DFT results

Q: What does GGA-PBEsol give for Al3P2As (P3m1)?
A: The E_f is -0.52 eV atom⁻¹.

Task: estimate the PET-OMat-S (machine-learned potential) result for SbB5N6 (No. 187) (remark: doubtful: it includes the strain energy of another functional's geometry).
Answer: E_f 0.73 eV atom⁻¹

Q: What does PBE+rVV10L give for InBi (No. 59)?
A: The E_f is 0.01 eV atom⁻¹.

Task: estimate the r²SCAN result for BiGaSe2Te (P3m1) (remark: doubtful: it includes the strain energy of another functional's geometry).
Answer: E_f -0.34 eV atom⁻¹

When Cu2NiSn (alloy, Fm-3m) is measured, the formation enthalpy is -56.39 kJ/mol (298 K, tin solution drop calorimetry).
Q: What does GGA-PBE give for Cu2NiSn (No. 216)?
A: The E_f is -0.04 eV atom⁻¹.

Task: estimate the r²SCAN result for TlCuO (No. 95) (remark: doubtful).
Answer: E_f -0.52 eV atom⁻¹

Experimentally, FePt (P4/mmm) has a formation enthalpy of -45.9 kJ/mol (give or take 0.02).
Task: estimate the PW91 result for FePt (No. 221) (remark: not the ground state; doubtful: it includes the strain energy of another functional's geometry).
Answer: E_f -0.03 eV atom⁻¹

Q: What does GGA-PBEsol give for Ni4Cu3In7 (No. 156) (remark: doubtful)?
A: The E_f is 0.25 eV atom⁻¹.

Task: estimate the GGA-PBE result for ZrV3Si8 (No. 8) (remark: doubtful: it includes the strain energy of another functional's geometry).
Answer: E_f -0.33 eV atom⁻¹

Task: estimate the PBE+U result for Sr2MgMn2F10 (No. 12).
Answer: E_f -3.58 eV atom⁻¹

Q: What does GGA-PBE give for LiNd2AgAs4 (No. 115)?
A: The E_f is -0.90 eV atom⁻¹.

Measurements on Mo3Ge (Pm-3n) find a formation enthalpy of -21 kJ/mol.
Task: estimate the GGA-PBE result for A15 Mo3Ge.
Answer: E_f -0.15 eV atom⁻¹